Simulation summary

| Crystal | Symmetry | Case | observed | Functional | Remark | Result |
|---|---|---|---|---|---|---|
| tetradymite (Bi2Te2S) | R-3m | +2.25% shear strain between [1-100] and [0001] | - | PBEsol+D3(BJ) | - | total energy per atom referenced to zero strain 1.905 meV atom⁻¹; τ_shear 0.867 GPa |
| tetragonal NaAgGa2S4 | I-42m | - | - | hybrid DFT (HSE06) | - | calculated smallest direct gap 2.425 eV |
| L12 TiAl3 | - | -1.5% (001) biaxial strain | - | EAM (force field) | - | atomic volume 16 Å3/atom |
| Ta5V4Co | P4/mmm | on the lattice of Ta5Mn4Co | - | DFT (PBEsol) | - | density of electronic states g(E) within roughly 0.2 eV on either side of the Fermi level 1.189 states/eV per atom |
| PuSe2 | P4/nmm | - | - | optB86b-vdW | - | magnetic moment 1.6 Bohr magnetons per atom |
| trigonal Ba3ScBi2O9 | P-3m1 | - | - | MACE-MPA-0 (machine-learned potential) | - | incompressibility 114 GPa |
| monoclinic BaTa2O6 | C2/m | - | - | vdW-DF-C09 | doubtful | directional harmonic mean hole mass ⟨1/mh*⟩⁻¹ 1.201 m0 |
| Sr2CaB2Se6 | C2/m | - | - | hybrid DFT (HSE06) | - | enthalpy of formation -1.2 eV/atom |
| MgAl2O4 | Cmcm | - | - | DFT-LDA | doubtful | directional harmonic mean hole mass ⟨1/mh*⟩⁻¹ 1.176 m0 |
| tetragonal Co3NiCu2 | P4mm | +1% (001) biaxial strain | - | DFT-LDA | - | calculated band gap 0.0 eV |
| C4H5N3O2 | P1 | at 1.5 GPa | - | vdW-DF-C09 | - | calculated smallest direct gap 2.157 eV |
| monoclinic Ga2ClBr5 | Pm | - | - | PET-OMat-S+D3(BJ) (machine-learned potential) | - | min. optical phonon freq. at Γ (imag. as negative) 31.21 cm-1 |
| tetragonal Ni9ZnSb2 | P4/mmm | - | - | hybrid DFT (HSE06) | - | calculated band gap 0.0 eV |
| cubic NaBaCoH6 | F-43m | strained +2.25% in shear between [110] and [001] | - | hybrid DFT (HSE06) | - | calculated band gap 4.4 eV |
| cubic MgZrCo2 | Fm-3m | - | - | MS1 | - | calculated band gap 0.0 eV |
| MnPd2Co | I4/mmm | - | - | DFT (PBEsol) | - | density of electronic states g(E) within roughly 0.2 eV on either side of the Fermi level 0.891 states/eV per atom; Fermi-surface average of vF 2.847 10⁵ m/s; spin polarization P close to the Fermi level -48.80 %; GH 84.21 GPa; E_Hill 218.7 GPa; C11 243.8 GPa |
| MgS | R3m | - | MgS (Fm-3m): bulk modulus 78.9 GPa (powder, high-pressure equation of state) | PET-OMat-S (machine-learned potential) | - | incompressibility 55 GPa |
| rhombohedral ScCr2AlO6 | R3 | +0.8% [0001] uniaxial strain | - | DFT (PBEsol) | - | largest local spin magnetic moment μ_spin 2.803 μB; MAE per atom (> 0 for easy axis) -0.001 meV atom⁻¹; Ku -0.024 MJ/m³; orbital magnetic moment of the most magnetic element -0.029 μB; total energy per atom referenced to zero strain 0.403 meV atom⁻¹; uniaxial normal stress (compression negative) 1.865 GPa |
| monoclinic C10H10Cl4N2Pt | C2/m | at 2 GPa | - | DFT-LDA | - | calculated smallest direct gap 0.696 eV |
| Pb2ZnSSe2 | Cmc21 | - | - | DFT (r2SCAN) | - | directional harmonic mean hole mass ⟨1/mh*⟩⁻¹ 0.449 m0 |
| rhombohedral MgTi3Ru4 | R-3m | using the MgTi3Fe4 cell parameters | - | rMS-RPBEl | - | calculated band gap 0.0 eV |
| rhombohedral ZrTiV3Ir | R3m | - | - | hybrid DFT (HSE06) | - | atomic volume 16 Å3/atom |
| trigonal Zr6Pb2O | P-3m1 | - | - | PET-MAD-S 1.6 (machine-learned potential) | without LO-TO splitting | maximum zone-center phonon frequency (no LO-TO splitting) 411 cm-1 |
| monoclinic LiMg3Hf4Co6 | Pm | - | - | PET-OMat-S (machine-learned potential) | - | atomic volume 16 Å3/atom |